{"compound": "Ti4HfS10", "space_group": "C2/m, no. 12", "system": "-0.8% biaxial strain in the (001) plane", "method": "PBEsol0", "calculated smallest direct gap [eV]": 1.465}
{"compound": "Cu2GdMg", "space_group": "Fm-3m, no. 225", "method": "r2SCAN", "energy of formation [eV/atom]": -0.14}
{"compound": "W4Nb2TaMo", "space_group": "C2/m, no. 12", "method": "r2SCAN", "mean distance from the Mo site to its 8 nearest neighbours [Å]": 2.766}
{"compound": "Y2Ni2In", "space_group": "Immm", "method": "r2SCAN", "lowest optical phonon at the zone centre (negative if imaginary) [cm⁻¹]": 103.5}
{"compound": "AlPGeS", "space_group": "P3m1, no. 156", "method": "HSE06+D3", "calculated smallest direct gap [eV]": 2.735}
{"compound": "AlY3Mg2", "space_group": "P-3m1, no. 164", "method": "PET-OMAD-S (machine-learned potential)", "volume [Å³/atom]": 25.0}
{"compound": "CuSrGe2", "space_group": "R-3m, no. 166", "method": "r2SCAN", "energy of formation [eV/atom]": -0.36}
{"compound": "Heusler Co2MnSb", "space_group": "Fm-3m", "system": "at 3 GPa", "method": "PBEsol", "volume [Å³/atom]": 12.8}
{"compound": "Zr2WHfC4", "space_group": "Pmmm, no. 47", "system": "on the lattice of HfWTi2C4", "method": "optPBE-vdW", "calculated band gap [eV]": 0.00}
{"compound": "Ni4Nb", "space_group": "I4/m, no. 87", "method": "MACE-MPA-0 (machine-learned potential)", "shear modulus (Hill average) [GPa]": 84.22, "Young's modulus (Hill average) [GPa]": 222.6, "elastic constant C11 [GPa]": 291.0, "elastic constant C12 [GPa]": 153.8, "elastic constant C13 [GPa]": 172.1, "elastic constant C33 [GPa]": 293.9}
{"compound": "Li2Sr", "space_group": "P6/mmm, no. 191", "method": "SevenNet-0 (machine-learned potential)", "volume [Å³/atom]": 33.9}
{"compound": "PdTa3", "space_group": "Cmmm, no. 65", "method": "HSE06", "transverse speed of sound in a polycrystal [km/s]": 1.695, "elastic Debye temperature [K]": 221.7}
{"compound": "Ag2PtPd3S6", "space_group": "P-3m1, no. 164", "system": "at 4 GPa", "method": "WC", "calculated smallest direct gap [eV]": 0.430}
{"compound": "CdSiPBi", "space_group": "I212121", "method": "MACE-MPA-0 (machine-learned potential)", "remark": "doubtful: it relaxed to a cell whose proportions differ from the given one's by over 8%", "shear modulus (Hill average) [GPa]": 10.64, "Young's modulus (Hill average) [GPa]": 29.66, "Poisson's ratio (Hill average)": 0.394, "longitudinal speed of sound in a polycrystal [km/s]": 3.240, "transverse speed of sound in a polycrystal [km/s]": 1.355, "elastic Debye temperature [K]": 151.6}
{"compound": "CdZn2S2Se", "space_group": "C222", "system": "+1.5% biaxial strain in the (001) plane", "method": "PET-MAD-S 1.6 (machine-learned potential)", "energy relative to the unstrained cell [meV/atom]": 3.055, "mean in-plane stress, positive in tension [GPa]": 1.602}
{"compound": "Hg4SSe2Te", "space_group": "I-42m, no. 121", "method": "r²SCAN+SOC", "remark": "doubtful: it includes the strain energy of another functional's geometry", "energy of formation [eV/atom]": -0.25}
{"compound": "Nb4Zr3HfN4", "space_group": "I4mm, no. 107", "method": "r2SCAN", "lowest optical phonon at the zone centre (negative if imaginary) [cm⁻¹]": 125.0}
{"compound": "InAg2CaS4", "space_group": "I-42m, no. 121", "method": "r²SCAN+D3(BJ)", "calculated band gap [eV]": 0.00}
{"compound": "YRu2In2C", "space_group": "P4/mmm", "method": "LDA", "remark": "doubtful: it includes the strain energy of another functional's geometry", "energy of formation [eV/atom]": -0.12}
{"compound": "GaZnAu4Sc2", "space_group": "P4/mmm, no. 123", "method": "MS0", "remark": "doubtful: it includes the strain energy of another functional's geometry", "energy of formation [eV/atom]": -0.73}
{"compound": "Pt2IrV3", "space_group": "C2/m, no. 12", "method": "PET-OMat-S (machine-learned potential)", "volume [Å³/atom]": 14.1}
{"compound": "chalcopyrite beryllium silicon nitride", "method": "r2SCAN", "volume [Å³/atom]": 8.3, "experimental value": "BeSiN2 (Pna21): volume 8.36 Å³/atom (diffraction)"}
{"compound": "CdZn2In2O6", "space_group": "R3m", "system": "+3% biaxial strain in the (11-20) plane", "method": "DSH", "calculated smallest direct gap [eV]": 2.715}
{"compound": "hexagonal hafnium diboride", "system": "+2% uniaxial strain along [1-100], other dimensions held", "method": "SOGGA", "lowest optical phonon at the zone centre (negative if imaginary) [cm⁻¹]": 441.5}